Computed values

MACE-MPA-0 (machine-learned potential) run on PtNi2In (No. 119) finished: modulus of rigidity (Hill average) = 48.78 GPa, E_VRH = 133.2 GPa, single-crystal elastic constant C11 = 195.0 GPa, single-crystal elastic constant C12 = 142.7 GPa, single-crystal elastic constant C13 = 147.0 GPa, single-crystal elastic constant C33 = 220.0 GPa
PET-MAD-S 1.6 (machine-learned potential) run on WMo4Ge3 (I4/mcm) finished: modulus of rigidity (Hill average) = 105.8 GPa, E_VRH = 270.3 GPa, single-crystal elastic constant C11 = 388.2 GPa, single-crystal elastic constant C12 = 126.0 GPa, single-crystal elastic constant C13 = 119.1 GPa, single-crystal elastic constant C33 = 322.4 GPa
SG4 run on Ca8Cu (No. 225) finished: modulus of rigidity (Hill average) = 10.13 GPa, E_VRH = 25.92 GPa, single-crystal elastic constant C11 = 28.95 GPa, single-crystal elastic constant C12 = 14.93 GPa, single-crystal elastic constant C44 = 12.96 GPa, Poisson's ratio (Voigt–Reuss–Hill average) = 0.280
SevenNet-0 (machine-learned potential) run on Cs2ZnGeSe4 (No. 125) finished: modulus of rigidity (Hill average) = 7.31 GPa, E_VRH = 19.43 GPa, single-crystal elastic constant C11 = 28.32 GPa, single-crystal elastic constant C12 = 12.99 GPa, single-crystal elastic constant C13 = 7.72 GPa, single-crystal elastic constant C33 = 64.27 GPa
MACE-MPA-0 (machine-learned potential) run on TiWSi4 (No. 129) finished: modulus of rigidity (Hill average) = 125.8 GPa, E_VRH = 308.7 GPa, single-crystal elastic constant C11 = 295.4 GPa, single-crystal elastic constant C12 = 154.4 GPa, single-crystal elastic constant C13 = 94.43 GPa, single-crystal elastic constant C33 = 421.8 GPa
PET-OMat-S (machine-learned potential) run on RePd12 (No. 204) finished: modulus of rigidity (Hill average) = 47.59 GPa, E_VRH = 129.9 GPa, single-crystal elastic constant C11 = 237.8 GPa, single-crystal elastic constant C12 = 121.1 GPa, single-crystal elastic constant C44 = 41.53 GPa, Poisson's ratio (Voigt–Reuss–Hill average) = 0.365
MACE-MPA-0 (machine-learned potential) run on CrPd2Zn6 (C2/m) finished: modulus of rigidity (Hill average) = 27.81 GPa, E_VRH = 75.98 GPa, Poisson's ratio (Voigt–Reuss–Hill average) = 0.366, longitudinal sound speed in the polycrystalline material = 3.993 km s⁻¹, polycrystalline transverse sound velocity = 1.835 km s⁻¹, Debye characteristic temperature from elastic data = 251.4 K
PET-OMat-S (machine-learned potential) run on Co3Zn2Sn (P-3m1) finished: modulus of rigidity (Hill average) = 67.89 GPa, E_VRH = 177.7 GPa, single-crystal elastic constant C11 = 270.4 GPa, single-crystal elastic constant C12 = 107.8 GPa, single-crystal elastic constant C13 = 88.61 GPa, single-crystal elastic constant C33 = 283.9 GPa
PET-OMat-S (machine-learned potential) run on ScTiRh2 (No. 123) finished: modulus of rigidity (Hill average) = 56.79 GPa, E_VRH = 151.1 GPa, single-crystal elastic constant C11 = 246.5 GPa, single-crystal elastic constant C12 = 99.29 GPa, single-crystal elastic constant C13 = 108.8 GPa, single-crystal elastic constant C33 = 210.2 GPa
PET-OMat-S (machine-learned potential) run on Ag5Tl3 (No. 12) (remark: doubtful: it relaxed to a cell whose proportions differ from the given one's by over 8%) finished: modulus of rigidity (Hill average) = 7.50 GPa, E_VRH = 21.48 GPa, Poisson's ratio (Voigt–Reuss–Hill average) = 0.432, longitudinal sound speed in the polycrystalline material = 2.383 km s⁻¹, polycrystalline transverse sound velocity = 0.826 km s⁻¹, Debye characteristic temperature from elastic data = 100.2 K
r²SCAN run on Cs2Te5 (C2/m) finished: modulus of rigidity (Hill average) = 7.35 GPa, E_VRH = 18.70 GPa, Poisson's ratio (Voigt–Reuss–Hill average) = 0.272, longitudinal sound speed in the polycrystalline material = 2.188 km s⁻¹, polycrystalline transverse sound velocity = 1.224 km s⁻¹
EAM (force field) run on Ta4Au (No. 69) (remark: doubtful: it relaxed to a cell whose proportions differ from the given one's by over 8%) finished: modulus of rigidity (Hill average) = 50.59 GPa, E_VRH = 137.9 GPa, Poisson's ratio (Voigt–Reuss–Hill average) = 0.363, longitudinal sound speed in the polycrystalline material = 3.744 km s⁻¹, polycrystalline transverse sound velocity = 1.735 km s⁻¹, Debye characteristic temperature from elastic data = 221.2 K
PET-OMAD-S (machine-learned potential) run on Cs2CaCd2S4 (No. 12) finished: modulus of rigidity (Hill average) = 15.97 GPa, E_VRH = 40.34 GPa, Poisson's ratio (Voigt–Reuss–Hill average) = 0.263, longitudinal sound speed in the polycrystalline material = 3.376 km s⁻¹, polycrystalline transverse sound velocity = 1.914 km s⁻¹, Debye characteristic temperature from elastic data = 208.9 K
PET-OMat-S (machine-learned potential) run on La3Cu (No. 44) finished: modulus of rigidity (Hill average) = 9.47 GPa, E_VRH = 25.61 GPa, E − E(Cmcm) = 56.33 meV atom⁻¹, Poisson's ratio (Voigt–Reuss–Hill average) = 0.353, longitudinal sound speed in the polycrystalline material = 2.526 km s⁻¹, polycrystalline transverse sound velocity = 1.205 km s⁻¹
PET-OMAD-S (machine-learned potential) run on InGa3Al3P7 (R3m) finished: modulus of rigidity (Hill average) = 40.51 GPa, E_VRH = 103.5 GPa, single-crystal elastic constant C11 = 138.8 GPa, single-crystal elastic constant C12 = 50.42 GPa, single-crystal elastic constant C13 = 41.63 GPa, single-crystal elastic constant C33 = 153.0 GPa
SevenNet-l3i5 (machine-learned potential) run on Ni3Sn-type Mn3Sn, at 2 GPa finished: modulus of rigidity (Hill average) = 57.33 GPa, E_VRH = 148.4 GPa, single-crystal elastic constant C11 = 206.1 GPa, single-crystal elastic constant C12 = 121.3 GPa, single-crystal elastic constant C13 = 55.54 GPa, single-crystal elastic constant C33 = 210.1 GPa [experiment: Mn3Sn (hexagonal kagome, antiferromagnetic, P63/mmc) at ambient pressure: C13 = 18.1 GPa (single crystal, 300 K, resonant ultrasound spectroscopy), C33 = 165.3 GPa (single crystal, 300 K, resonant ultrasound spectroscopy)]
PET-OMat-S (machine-learned potential) run on Pt5NiSb (No. 123) finished: modulus of rigidity (Hill average) = 63.35 GPa, E_VRH = 170.6 GPa, maximum phonon frequency at Γ (simulation cell) = 216.1 1/cm, Poisson's ratio (Voigt–Reuss–Hill average) = 0.346, longitudinal sound speed in the polycrystalline material = 4.061 km s⁻¹, polycrystalline transverse sound velocity = 1.968 km s⁻¹
HSE06 run on Mg3ZnO4 (No. 65), same cell size and shape as Mg3MnO4 finished: modulus of rigidity (Hill average) = 100.9 GPa, E_VRH = 247.3 GPa, Poisson's ratio (Voigt–Reuss–Hill average) = 0.225, longitudinal sound speed in the polycrystalline material = 8.112 km s⁻¹, polycrystalline transverse sound velocity = 4.830 km s⁻¹, Debye characteristic temperature from elastic data = 746.2 K
PET-MAD-S 1.6 (machine-learned potential) run on VHfCN (R3m) finished: modulus of rigidity (Hill average) = 161.6 GPa, E_VRH = 399.8 GPa, single-crystal elastic constant C11 = 465.1 GPa, single-crystal elastic constant C12 = 159.8 GPa, single-crystal elastic constant C13 = 149.9 GPa, single-crystal elastic constant C33 = 436.1 GPa
PET-MAD-S 1.6 (machine-learned potential) run on Ti3TaIn2C2 (No. 156) finished: modulus of rigidity (Hill average) = 86.42 GPa, E_VRH = 210.5 GPa, single-crystal elastic constant C11 = 247.2 GPa, single-crystal elastic constant C12 = 75.23 GPa, single-crystal elastic constant C13 = 59.41 GPa, single-crystal elastic constant C33 = 237.7 GPa
MACE-MPA-0 (machine-learned potential) run on Na2ThP2 (No. 164) finished: modulus of rigidity (Hill average) = 26.78 GPa, E_VRH = 67.21 GPa, single-crystal elastic constant C11 = 91.31 GPa, single-crystal elastic constant C12 = 33.80 GPa, single-crystal elastic constant C13 = 30.35 GPa, single-crystal elastic constant C33 = 54.35 GPa
PET-OMat-S (machine-learned potential) run on In3Ga3Al4P6As4 (No. 8) finished: modulus of rigidity (Hill average) = 37.95 GPa, E_VRH = 95.52 GPa, Poisson's ratio (Voigt–Reuss–Hill average) = 0.258, H_V (empirical estimate) = 5.731 GPa, longitudinal sound speed in the polycrystalline material = 5.364 km s⁻¹, polycrystalline transverse sound velocity = 3.062 km s⁻¹
BEEF-vdW run on Ca3Cu2Zn2P4 (No. 164) finished: modulus of rigidity (Hill average) = 46.34 GPa, E_VRH = 112.8 GPa, single-crystal elastic constant C11 = 156.6 GPa, single-crystal elastic constant C12 = 40.18 GPa, single-crystal elastic constant C13 = 28.64 GPa
PET-OMat-S+D3(BJ) (machine-learned potential) run on Al3Se2S (P3m1), at 3 GPa finished: modulus of rigidity (Hill average) = 26.59 GPa, E_VRH = 68.90 GPa, single-crystal elastic constant C11 = 114.0 GPa, single-crystal elastic constant C12 = 40.87 GPa, single-crystal elastic constant C13 = 29.78 GPa, single-crystal elastic constant C33 = 84.58 GPa